With PBE, we obtain for Co2ZrTiO6 (space group R3) an average volume per atom of 11.0 Å³ per atom. Calculations on GaB5As6 (space group Pmm2) (-3% uniaxial strain along [001]) with PBEsol yield an average volume per atom of 14.7 Å³ per atom. Experimentally, PrB6 (Pm-3m) has a volume of 10.00 Å³/atom (diffraction). With MACE-MPA-0 (machine-learned potential), we obtain for PrB6 (space group Pm-3m) (remark: not the ground state) an average volume per atom of 10.4 Å³ per atom. Calculations on Sn2Ge3Pb3 (space group P3m1, No. 156) with LAK yield an average volume per atom of 35.5 Å³ per atom. Measurements on unstrained MgAuGa (P-62m) find a volume of 17.62 Å³/atom (296 K, diffraction). With PBEsol, we obtain for MgAuGa (space group P-62m, No. 189) (-2% biaxial strain in the (11-20) plane) an average volume per atom of 17.0 Å³ per atom. With PBEsol, we obtain for Mg4SSe2Te (space group Pm, No. 6) an average volume per atom of 26.8 Å³ per atom. Calculations on HfTi3O8 (space group C2/m, No. 12) (+2.4% biaxial strain in the (001) plane) with GFN1-xTB (tight binding) yield an average volume per atom of 9.9 Å³ per atom. With LDA, we obtain for HfZrO4 (space group P-4m2, No. 115) (-0.8% uniaxial strain along [110]) an average volume per atom of 10.6 Å³ per atom. When LiSbO3 (Pnna) is measured, the volume is 10.78 Å³/atom (diffraction). Calculations on LiSbO3 (space group R-3, No. 148) with PET-OMAD-S+D3(BJ) (machine-learned potential) yield an average volume per atom of 11.0 Å³ per atom. With PBEsol, we obtain for RhIrO4 (space group Cmmm, No. 65) (at 8 GPa) an average volume per atom of 10.1 Å³ per atom. With Stillinger-Weber (force field), we obtain for Hg2ZnSeTe2 (space group Imm2, No. 44) an average volume per atom of 29.8 Å³ per atom. Experiment gives CoS (P63/mmc) a volume of 12.66 Å³/atom (diffraction). Calculations on CoS (space group P4/nmm, No. 129) with LDA yield an average volume per atom of 14.6 Å³ per atom.